Computed values

Compound	Space group	Case	Functional	Remark	Calculated Eg (direct) [eV]	experimental value
calcium tin oxide (CaSn3O4)	-	two-dimensional crystal, in-plane εxx = εyy = +1%	DFT-r2SCAN	-	2.271	-
trigonal indium scandium oxide (InScO3)	P3m1, #156	+2.4% biaxial (11-20) strain at constant perpendicular cell length	DFT-HSE06	-	3.330	-
tetragonal PbTiO2S	P4/mmm, #123	P = 7.5 GPa	DFT-PBE	doubtful: the gap is so narrow that the bands may be crossed or inverted	0.112	-
Cs2PNO6	Pm	-1% biaxial strain in the (100) plane	PBE0@PBE	-	5.895	-
orthorhombic ordered SnS0.25Se0.375Te0.375	Pmm2, #25	-	DFT-HSE06	-	0.367	-
monoclinic ordered Sn0.75Ge0.25O	Cm, #8	+2% strain applied along the [001] axis	HSE06@PBE	-	2.361	-
orthorhombic GaAl2PAs2	Imm2, #44	-	PBE+D4	-	1.514	-
cubic magnesium aluminum oxide (MgAl2O4)	Fd-3m, #227	at the lattice parameters of MgGa2O4	B3LYP	-	6.659	-
β-TaNO	P21/c	+1.6% biaxial strain in the (010) plane	HSE06@PBE	-	3.595	unstrained TaNO (P21/c): smallest direct gap = 2.67 eV (powder, optical)
Mg8SnSiGe2	I4/mmm	-	HSE03	-	0.294	-
cubic barium titanium oxide (BaTiO3)	Pm-3m, #221	at the lattice parameters of BaZrO3	DFT-PBE	-	1.657	unstrained BaTiO3 (Pm-3m): band gap = 3.41 eV (thermal gap from high-temperature equilibrium conductivity (above 600 C), conductivity minimum vs PO2)
rhombohedral aluminum oxide (Al2O3)	R-3, #148	(0001)-plane biaxial strain: -1.5%	DFT-HSE06	-	7.799	unstrained Al2O3 (hR10, R-3c): band gap = 8.7 eV (ceramic, >99% purity)
2H-WSSe	-	(0001)-plane biaxial strain: +2%	GFN1-xTB (tight binding)	-	1.782	WSSe (alloy, P63/mmc): optical gap = 1.77 eV (1 layer, micro-photoluminescence peak)
MgO	Fm-3m	-	revTPSS	-	4.674	band gap = 7.7 eV (direct, optical)
marcasite-type FeSe2	-	-	mBJ	-	1.538	-
karrooite (MgTi2O5)	Cmcm	-	AM05	-	2.869	band gap = 3.6 eV (298 K)
monoclinic ordered Sn0.5Ge0.25Si0.25O2	Pm, #6	(001)-plane biaxial strain: +0.5%	HSE06@PBE	-	2.880	-
tetragonal La3Ge2N3O4	I-4m2, #119	-	LDA+U	-	0.822	-
A-type Y2O3	P-3m1, #164	-	GW (G0W0@PBE)	-	6.051	Y2O3 (Ia-3): band gap = 5.6 eV (approximate value)
orthorhombic ordered Si0.5Ge0.5ZrO4	Pmm2, #25	P = 1 GPa	HSE06@PBE	-	3.136	-
monoclinic tantalum sulfide (Ta2S5)	C2/m, #12	-	DFT-HSE06	-	0.629	-
monoclinic GeSn2N4	Pm, #6	-	HSE06+D3(BJ)	-	1.765	-
wurtzite GaN	P63mc	-	SCAN	-	2.176	band gap = 3.4 eV (wurtzite, at Γ)
TiPtS4	P2/m	on the lattice of HfPtS4	rev-vdW-DF2	-	0.444	-